DFT results

HSE06@PBE predicts that Al₃P₂N in Imm2, no. 44 has a calculated smallest direct gap of 1.074 eV.

Experimentally, HfTiCN (alloy, Fm-3m) has a Poisson's ratio of 0.21 (sound velocity). GGA-PBEsol predicts that HfTiCN in P4/mmm has a resistivity times mean free path, ρλ (mean over directions) of 10.24 10⁻¹⁶ Ω m², a resistivity times mean free path, ρλ (in the basal plane) of 10.60 10⁻¹⁶ Ω m², a resistivity times mean free path, ρλ (along c) of 9.595 10⁻¹⁶ Ω m², a Poisson's ratio (Hill average) of 0.204, a longitudinal speed of sound in a polycrystal of 7.448 km/s and a transverse speed of sound in a polycrystal of 4.541 km/s.

GGA-PBEsol predicts that MoRuNiAl in P4mm (remark: without LO-TO splitting) has a top optical phonon of 326 cm⁻¹.

r²SCAN predicts that Pt2Al3 in P-3m1 has a resistivity times mean free path, ρλ (along c) of 28.12 10⁻¹⁶ Ω m².